rhombohedral Sc₇Cl₁₂ [R3̄, rhombohedral]
functional: rev-vdW-DF2
remark: has imaginary modes; open d shells are described poorly without a U; only collinear orders in a small cell were searched
net magnetisation per formula unit: 4.74 Bohr magnetons
largest atomic magnetic moment: 0.68 Bohr magnetons

high-temperature V3O5 [C2/c]
functional: RPBE//rev-vdW-DF2
remark: open d shells are described poorly without a U; only collinear orders in a small cell were searched
net magnetisation per formula unit: 5 Bohr magnetons
largest atomic magnetic moment: 1.69 Bohr magnetons
lab value: V3O5 (P2/c): ordered moment 0.67 μB (for V, 1.5 K, neutron powder diffraction)